orthorhombic scandium indium nitride Sc₅InN₆ (space group Pmmm), C(N) (site 2 of 4), 1 out of 12 by HSE06 -> calculated HOMO-LUMO gap 0.000 eV
tetragonal PtMn intermetallic (space group P4/mmm), vanadium substitutional on platinum, 1 out of 16 by PBEsol -> substitutional energy 1.21 eV
orthorhombic Ru₂Co₃NiAl₆ intermetallic (space group Pmmm), neutral Cᵢ, supercell of 24 atoms by HSE06 -> D(E) averaged from about 0.4 eV below to about 0.4 eV above EF 0.207 states/eV per atom, spin polarization P close to the Fermi level 5.69 %, net spin magnetisation per cell 5.062 Bohr magnetons, highest spin moment of any atom 1.129 Bohr magnetons
triclinic KH₄MnO₂Cl₃ (space group P-1), N(O) (site 2 of 2), 1 out of 8 by PBEsol -> lattice parameter a 6.295 angstrom, cell parameter along the b axis 6.829 angstrom, lattice constant c 9.215 angstrom, avg. dopant–NN distance (2 neighbors) 1.035 angstrom, atomic volume change ΔΩ/Ω0 -0.416 %
hexagonal silver nickel sulfide AgNiS₂ (space group P6₃/mmc), (11-20)-oriented surface, d_slab = 8.3 Å by PBEsol -> D(E) averaged from about 0.2 eV below to about 0.2 eV above EF 0.531 states/eV per atom
orthorhombic Ge₇C (space group Imm2), neutral V(Ge) (site 5 of 7), supercell of 32 atoms by HSE06 -> calculated HOMO-LUMO gap 0.000 eV
Mg4Ag3Ge (space group R-3m), neutral Mg vacancy (14-fold site), 32-atom cell, from the pure elements by LDA (remark: doubtful: it includes the strain energy of another functional's geometry) -> defect formation enthalpy ΔHf 1.70 eV
AgAl5 (space group P-3m1) by HSE06 -> D(E) averaged from about 0.2 eV below to about 0.2 eV above EF 0.359 states/eV per atom
monoclinic cesium thallium gallium oxide Cs₃Tl₂GaO₆ (space group C2/m) by rMS-RPBEl -> effective mass of electrons 0.30 mₑ
monoclinic Mg₃ZnAl intermetallic (space group C2/m), (110)-oriented surface, d_slab = 8.3 Å by PBEsol -> E_surf 0.81 J m-2
tetragonal francium nickel fluoride Fr₂NiF₄ (space group I4/mmm) by HSE06 -> ΔEf -2.49 eV/atom
monoclinic lithium ruthenium oxide LiRuO₃ (space group C2/m) by N12 -> D(E) averaged from about 0.4 eV below to about 0.4 eV above EF 0.492 states/eV per atom
RhPtGe (space group F-43m), Co substituting for Rh, 1 in 8 by r²SCAN-L (remark: doubtful: it includes the strain energy of another functional's geometry) -> substitutional energy 1.01 eV
trigonal platinum silver telluride Pt₂AgTe₃ (space group P-3m1), (0001)-oriented surface, d_slab = 5.2 Å by PBEsol -> VBM depth below vacuum 4.69 eV
kesterite BeCu₂SnSe₄, Ni(Cu) (site 1 of 2), 1 out of 8 by PBEsol -> net spin magnetisation per cell 1.071 Bohr magnetons, highest spin moment of any atom 0.628 Bohr magnetons
HfMn2Pt9 (space group P4/mmm) by PBEsol+DMFT -> maximum dynamically screened moment of a d shell in the paramagnetic state 3.999 Bohr magnetons, max. d-shell μ_inst 4.095 Bohr magnetons
Pb2CdS3 (space group Imm2), (100) surface, 4.2 Å film by HISS -> CBM depth below vacuum 3.06 eV
orthorhombic Mg₄LaZn intermetallic (space group Pmma), neutral V(Zn), 24-atom supercell, referenced to the pure elements by PBEsol -> defect formation enthalpy ΔHf 0.78 eV
Mg7In2Ga (space group P3m1) by r2SCAN -> D(E) averaged from about 0.4 eV below to about 0.4 eV above EF 0.308 states/eV per atom
hexagonal BaAu₂Sn intermetallic (space group P6₃/mmc), Cu(Au), doped with 25% copper by optB88-vdW -> D(E) averaged from about 0.4 eV below to about 0.4 eV above EF 0.478 states/eV per atom
rhombohedral indium bismuth telluride InBiTe₂ (space group R3m), Tl(In), 1 out of 7 by optB86b-vdW -> calculated width of the largest electronic gap close to EF 0.523 eV, calculated HOMO-LUMO gap 0.523 eV
tetragonal Ba₂Cu₂CoO₂S₂ (space group I4/mmm), neutral Heᵢ, 36-atom supercell, referenced to the pure elements by PBEsol -> defect formation enthalpy ΔHf 1.83 eV
galena (lead sulphide) by SevenNet-l3i5 (machine-learned potential) -> volume per atom 27.1 Å3/atom; vs lab value: volume 25.91 Å³/atom (150 K, diffraction)
monoclinic barium calcium indium antimonide Ba₂CaIn₂Sb₄ (space group C2/m), neutral Ba(Ca), supercell of 36 atoms by r2SCAN -> average nearest-neighbor outward relaxation at the defect site 0.128 angstrom, largest atomic shift in the host crystal 0.373 angstrom
tetragonal NiCu₄ intermetallic (space group I4/m), (110)-oriented surface, d_slab = 11.9 Å by r²SCAN+rVV10 -> D(E) averaged from about 0.2 eV below to about 0.2 eV above EF 0.406 states/eV per atom
monoclinic Ga₅AlP₄Sb₂ (space group Cm) by PET-MAD-S 1.6 (machine-learned potential) -> modulus of rigidity (Hill average) 39.48 GPa, Young's modulus (Voigt–Reuss–Hill average) 98.65 GPa, ω_max(Γ) of the simulation cell 446.8 1/cm, ν (Hill average) 0.249, Vickers hardness HV from an empirical formula 5.961 GPa, polycrystalline longitudinal sound velocity 5.149 km s⁻¹
hexagonal strontium gold arsenide SrAuAs (space group P6₃/mmc) by MS-PBEl -> calculated HOMO-LUMO gap 0.000 eV
Ag5Cu4 (space group P31m), (10-10) surface, 8.3 Å film by PBEsol (remark: doubtful) -> D(E) averaged from about 0.2 eV below to about 0.2 eV above EF 0.285 states/eV per atom
monoclinic Y₂Fe₂CSn₂ (space group C2/m), (010)-oriented surface, d_slab = 10.1 Å by HSE06 (remark: doubtful: it includes the strain energy of another functional's geometry) -> E_surf 0.52 J m-2
elpasolite-type Cs₂NaAlF₆, (110)-oriented surface, d_slab = 6.1 Å by r2SCAN -> E_surf 0.40 J m-2
tetragonal HfPd₉Bi₂ intermetallic (space group P4/mmm), neutral Biᵢ, supercell of 24 atoms by PBEsol -> D(E) averaged from about 0.4 eV below to about 0.4 eV above EF 0.344 states/eV per atom
double perovskite dicesium sodium yttrium hexachloride, neutral V(Cl), supercell of 30 atoms by HISS -> calculated width of the largest electronic gap close to EF 5.082 eV, calculated HOMO-LUMO gap 1.143 eV, net spin magnetisation per cell 1 Bohr magnetons, highest spin moment of any atom 0.122 Bohr magnetons